First-principles data

compound  space group  method  result  lab value
monoclinic EuPO₄  -  DFT (r2SCAN)  a 6.367 Å; lattice parameter b 6.914 Å; cell parameter along the c axis 8.053 Å; beta 126.39 degrees  b = 6.864 Å (powder X-ray diffraction, on the paper's own axes)
rock-salt KCl  Fm3̄m  hybrid DFT (HSE06)  a 6.344 Å  a = 6.293 Å (sylvite, rock salt, 298 K, X-ray diffraction)
galaxite (MnAl₂O₄)  -  r2SCANh  a 8.174 Å  a = 8.269 Å (spinel)
cubic BAs  F4̄3m  LAK  a 4.826 Å  a = 4.777 Å (cubic, 298 K)